Computed values

Calculations on a neutral Ta-on-Al antisite defect (TaAl) (site 2 of 6) in TiTa2NbAl12 [Pmmm] (32-atom cell) with SCAN yield a density of states within about 0.4 eV of the Fermi energy of 0.283 states/eV per atom.

With DFT (PBE), we obtain for MgCdZnO3 [P3m1] an a of 3.363 Å and a c-axis lattice parameter of 8.418 Å.

With HSE06 hybrid DFT, we obtain for ytterbium dihydride [Pnma] (remark: 4f levels left out) a computed E_gap of 3.77 eV.

Calculations on a 2D sheet of LiTa2S4 [P-3m1] (2 layers) with DFT-LDA yield a work function Φ of 6.01 eV.

Calculations on vanadium on the W site in WSBr [F-43m] (1 in 8) with DFT (PBE) (remark: doubtful) yield a total spin magnetic moment of the cell of 1 μ_B and a maximum atom-resolved spin moment of 0.532 μ_B.

With DFT-LDA, we obtain for a neutral vacant Ge site (VGe) (next to 2 Ge, 3 Si and 5 W) in WGeSi [Fmm2] (27-atom cell) a density of states within about 0.4 eV of the Fermi energy of 0.355 states/eV per atom.

With WC, we obtain for the (100) face of D022 VNi3 (7.1 Å film) a work function Φ of 4.34 eV.

With DFT (PBEsol), we obtain for neutral O in an interstitial position (O_i) in In2AlN3 [P3m1] (24-atom cell) a computed widest DOS gap near the Fermi level EF of 0.413 eV and a computed HOMO-LUMO energy gap ΔEHL of 0.413 eV.

With DFT (PBE), we obtain for a neutral Se-on-S antisite defect (SeS) in a sheet of WSSe (under -1% of biaxial strain in its plane, 36-atom cell) (remark: doubtful) an E_vac − E_VBM of 5.00 eV.

With r2SCAN meta-GGA, we obtain for the (10-10) face of NiAs-type nickel(II) sulfide (6.0 Å film) (remark: doubtful) a density of states within about 0.2 eV of the Fermi energy of 0.472 states/eV per atom.

With WC, we obtain for the (101) face of θ-Al2Cu (9.4 Å film) a density of states within about 0.2 eV of the Fermi energy of 0.382 states/eV per atom.

Calculations on a neutral Tl vacancy in TlCl [Fm-3m] (32-atom cell, Cl-rich) with DFT-LDA (remark: doubtful: it includes the strain energy of another functional's geometry) yield a defect formation energy of 0.31 eV.

Calculations on the (001) face of baddeleyite-type TaNO (5.2 Å film) with PBE0@PBE yield a computed min. direct gap of 3.791 eV. Experiment gives bulk TaNO (P21/c) a smallest direct gap of 2.67 eV (powder, optical).

With HSE06@PBE, we obtain for In substituting for Y in Y3SiN4Br [P-43m] (1 in 12) a computed widest DOS gap near the Fermi level EF of 2.567 eV and a computed HOMO-LUMO energy gap ΔEHL of 2.567 eV.

With MACE-MPA-0 (machine-learned potential), we obtain for the (111) face of palladium [Fm-3m] (8.9 Å film) a surface energy per unit area of 1.35 J/m². Measurements on Pd (fcc, Fm-3m) find a mean surface energy of 2.1 J/m².

With DFT-LDA, we obtain for a 2D sheet of lead(II) iodide [Cmce] (4 layers) a conduction band minimum below the vacuum level of 4.24 eV.